r2SCAN predicts that La2Rh4Sn3As (P-4m2) (remark: metallic, and in good metals electrons carry most of the heat) has a bulk over shear modulus of 3.49, a longitudinal sound speed of 4.39 km/s, a transverse sound speed of 2.00 km/s, a mean sound speed of 2.25 km/s, a Debye temperature of 242 K and a minimum lattice thermal conductivity of 0.61 W/(m K). r2SCAN gives Th7Os3 (#186) (remark: metallic, and in good metals electrons carry most of the heat) a bulk over shear modulus of 3.01, a longitudinal sound speed of 2.98 km/s, a transverse sound speed of 1.43 km/s, a mean sound speed of 1.61 km/s, a Debye temperature of 158 K and a minimum lattice thermal conductivity of 0.36 W/(m K). r2SCAN predicts that Zr2PtSi2 (C2/m) (remark: metallic, and in good metals electrons carry most of the heat) has a bulk over shear modulus of 2.20, a longitudinal sound speed of 5.70 km/s, a transverse sound speed of 3.03 km/s, a mean sound speed of 3.38 km/s, a Debye temperature of 391 K and a minimum lattice thermal conductivity of 0.99 W/(m K). r2SCAN gives Mg4PdCu2 (#166) (remark: metallic, and in good metals electrons carry most of the heat) a bulk over shear modulus of 2.14, a longitudinal sound speed of 4.85 km/s, a transverse sound speed of 2.61 km/s, a mean sound speed of 2.91 km/s, a Debye temperature of 336 K and a minimum lattice thermal conductivity of 0.84 W/(m K). r2SCAN predicts that BaCo4As12 (#204) (remark: metallic, and in good metals electrons carry most of the heat) has a bulk over shear modulus of 1.38, a longitudinal sound speed of 5.52 km/s, a transverse sound speed of 3.35 km/s, a mean sound speed of 3.70 km/s, a Debye temperature of 426 K and a minimum lattice thermal conductivity of 1.0 W/(m K). r2SCAN predicts that Ru2GeP (#14) (remark: metallic, and in good metals electrons carry most of the heat) has a bulk over shear modulus of 2.10, a longitudinal sound speed of 6.24 km/s, a transverse sound speed of 3.37 km/s, a mean sound speed of 3.76 km/s, a Debye temperature of 464 K and a minimum lattice thermal conductivity of 1.2 W/(m K). r2SCAN gives Pd5Cu2In (#139) (remark: metallic, and in good metals electrons carry most of the heat) a bulk over shear modulus of 3.58, a longitudinal sound speed of 4.55 km/s, a transverse sound speed of 2.05 km/s, a mean sound speed of 2.32 km/s, a Debye temperature of 281 K and a minimum lattice thermal conductivity of 0.80 W/(m K). r2SCAN predicts that Ni7GaAs2 (#139) (remark: metallic, and in good metals electrons carry most of the heat) has a bulk over shear modulus of 2.64, a longitudinal sound speed of 5.67 km/s, a transverse sound speed of 2.84 km/s, a mean sound speed of 3.19 km/s, a Debye temperature of 411 K and a minimum lattice thermal conductivity of 1.2 W/(m K). r2SCAN predicts that Mg6SeS5 (C2/m) has a bulk over shear modulus of 1.40, a longitudinal sound speed of 7.15 km/s, a transverse sound speed of 4.33 km/s, a mean sound speed of 4.78 km/s, a Debye temperature of 542 K and a minimum lattice thermal conductivity of 1.3 W/(m K). r2SCAN gives Ti3VRu4 (Pmmm) (remark: metallic, and in good metals electrons carry most of the heat) a bulk over shear modulus of 2.04, a longitudinal sound speed of 6.62 km/s, a transverse sound speed of 3.60 km/s, a mean sound speed of 4.02 km/s, a Debye temperature of 495 K and a minimum lattice thermal conductivity of 1.3 W/(m K). r2SCAN predicts that FeRuAl2 (#10) (remark: metallic, and in good metals electrons carry most of the heat) has a bulk over shear modulus of 1.66, a longitudinal sound speed of 6.59 km/s, a transverse sound speed of 3.81 km/s, a mean sound speed of 4.23 km/s, a Debye temperature of 536 K and a minimum lattice thermal conductivity of 1.4 W/(m K). r²SCAN+rVV10 predicts that Ba2SeS (R-3m) has a bulk over shear modulus of 1.74, a longitudinal sound speed of 4.06 km/s, a transverse sound speed of 2.31 km/s, a mean sound speed of 2.57 km/s, a Debye temperature of 236 K and a minimum lattice thermal conductivity of 0.46 W/(m K). r2SCAN gives EuZnAsF (P4/nmm) a bulk over shear modulus of 1.79, a longitudinal sound speed of 3.94 km/s, a transverse sound speed of 2.23 km/s, a mean sound speed of 2.48 km/s, a Debye temperature of 279 K and a minimum lattice thermal conductivity of 0.67 W/(m K). r²SCAN+U gives BaMn(PO4)ClF (#14) a bulk over shear modulus of 1.98, a longitudinal sound speed of 5.71 km/s, a transverse sound speed of 3.14 km/s, a mean sound speed of 3.50 km/s, a Debye temperature of 423 K and a minimum lattice thermal conductivity of 1.1 W/(m K). r2SCAN gives KTaSiS5 (#2) a bulk over shear modulus of 1.68, a longitudinal sound speed of 3.33 km/s, a transverse sound speed of 1.92 km/s, a mean sound speed of 2.13 km/s, a Debye temperature of 218 K and a minimum lattice thermal conductivity of 0.47 W/(m K). r2SCAN predicts that LaCe5N6 (#12) (remark: metallic, and in good metals electrons carry most of the heat) has a bulk over shear modulus of 1.58, a longitudinal sound speed of 5.42 km/s, a transverse sound speed of 3.18 km/s, a mean sound speed of 3.52 km/s, a Debye temperature of 410 K and a minimum lattice thermal conductivity of 1.0 W/(m K). r2SCAN predicts that HoCo4B (P6/mmm) (remark: metallic, and in good metals electrons carry most of the heat) has a bulk over shear modulus of 2.19, a longitudinal sound speed of 5.41 km/s, a transverse sound speed of 2.88 km/s, a mean sound speed of 3.22 km/s, a Debye temperature of 417 K and a minimum lattice thermal conductivity of 1.2 W/(m K). r2SCAN gives ZnInF5 (C2/c) a bulk over shear modulus of 2.89, a longitudinal sound speed of 5.49 km/s, a transverse sound speed of 2.67 km/s, a mean sound speed of 3.00 km/s, a Debye temperature of 375 K and a minimum lattice thermal conductivity of 1.1 W/(m K). r2SCAN predicts that NZP-type RbHf2(PO4)3 has a bulk over shear modulus of 2.32, a longitudinal sound speed of 6.64 km/s, a transverse sound speed of 3.47 km/s, a mean sound speed of 3.88 km/s, a Debye temperature of 472 K and a minimum lattice thermal conductivity of 1.3 W/(m K). r2SCAN gives ZrNiCu (I4mm) (remark: metallic, and in good metals electrons carry most of the heat) a bulk over shear modulus of 2.81, a longitudinal sound speed of 5.26 km/s, a transverse sound speed of 2.58 km/s, a mean sound speed of 2.90 km/s, a Debye temperature of 352 K and a minimum lattice thermal conductivity of 0.96 W/(m K). r2SCAN gives Nb6PtAl (#200) (remark: metallic, and in good metals electrons carry most of the heat) a bulk over shear modulus of 2.25, a longitudinal sound speed of 5.73 km/s, a transverse sound speed of 3.02 km/s, a mean sound speed of 3.38 km/s, a Debye temperature of 389 K and a minimum lattice thermal conductivity of 0.98 W/(m K). In experiments on AlO(OH) (Pmn21), the longitudinal speed of sound is 10.04 km/s (single crystal, 295 K, Brillouin scattering) and the transverse speed of sound is 6.41 km/s (single crystal, 295 K, Brillouin scattering). r2SCAN predicts that α-aluminium oxyhydroxide has a bulk over shear modulus of 1.27, a longitudinal sound speed of 9.67 km/s, a transverse sound speed of 5.99 km/s, a mean sound speed of 6.60 km/s, a Debye temperature of 1011 K and a minimum lattice thermal conductivity of 3.2 W/(m K). r²SCAN+rVV10 predicts that Rb2NaPuBr6 (#14) has a bulk over shear modulus of 2.65, a longitudinal sound speed of 2.51 km/s, a transverse sound speed of 1.26 km/s, a mean sound speed of 1.41 km/s, a Debye temperature of 129 K and a minimum lattice thermal conductivity of 0.26 W/(m K). r2SCAN predicts that Sc5ZrZn6 (#65) (remark: metallic, and in good metals electrons carry most of the heat) has a bulk over shear modulus of 1.87, a longitudinal sound speed of 5.28 km/s, a transverse sound speed of 2.95 km/s, a mean sound speed of 3.29 km/s, a Debye temperature of 370 K and a minimum lattice thermal conductivity of 0.89 W/(m K). r2SCAN gives CaLa2PdIn3Ge2 (#38) (remark: metallic, and in good metals electrons carry most of the heat) a bulk over shear modulus of 1.71, a longitudinal sound speed of 4.16 km/s, a transverse sound speed of 2.39 km/s, a mean sound speed of 2.65 km/s, a Debye temperature of 272 K and a minimum lattice thermal conductivity of 0.59 W/(m K). r2SCAN predicts that Ca3Fe2N4 (#44) has a bulk over shear modulus of 2.47, a longitudinal sound speed of 6.07 km/s, a transverse sound speed of 3.11 km/s, a mean sound speed of 3.49 km/s, a Debye temperature of 410 K and a minimum lattice thermal conductivity of 1.1 W/(m K). r²SCAN+rVV10 predicts that C13H11NSSe (#2) has a bulk over shear modulus of 2.18, a longitudinal sound speed of 3.42 km/s, a transverse sound speed of 1.83 km/s, a mean sound speed of 2.04 km/s, a Debye temperature of 278 K and a minimum lattice thermal conductivity of 0.82 W/(m K). r2SCAN gives Sr2NiAl4Ge2 (#139) (remark: metallic, and in good metals electrons carry most of the heat) a bulk over shear modulus of 1.24, a longitudinal sound speed of 5.34 km/s, a transverse sound speed of 3.33 km/s, a mean sound speed of 3.67 km/s, a Debye temperature of 399 K and a minimum lattice thermal conductivity of 0.89 W/(m K). r²SCAN+rVV10 predicts that SrCa2YTe4 (P2/m) (remark: metallic, and in good metals electrons carry most of the heat) has a bulk over shear modulus of 1.62, a longitudinal sound speed of 4.11 km/s, a transverse sound speed of 2.39 km/s, a mean sound speed of 2.65 km/s, a Debye temperature of 249 K and a minimum lattice thermal conductivity of 0.49 W/(m K). r2SCAN gives Ag3Bi4O12 (#204) (remark: metallic, and in good metals electrons carry most of the heat) a bulk over shear modulus of 2.57, a longitudinal sound speed of 4.95 km/s, a transverse sound speed of 2.51 km/s, a mean sound speed of 2.81 km/s, a Debye temperature of 342 K and a minimum lattice thermal conductivity of 0.93 W/(m K). r2SCAN gives Co4CuGa5 (P4/mmm) (remark: metallic, and in good metals electrons carry most of the heat) a bulk over shear modulus of 2.25, a longitudinal sound speed of 5.46 km/s, a transverse sound speed of 2.88 km/s, a mean sound speed of 3.22 km/s, a Debye temperature of 420 K and a minimum lattice thermal conductivity of 1.2 W/(m K). r2SCAN gives Na2SrP4O12 (#125) a bulk over shear modulus of 1.59, a longitudinal sound speed of 6.09 km/s, a transverse sound speed of 3.56 km/s, a mean sound speed of 3.95 km/s, a Debye temperature of 503 K and a minimum lattice thermal conductivity of 1.3 W/(m K).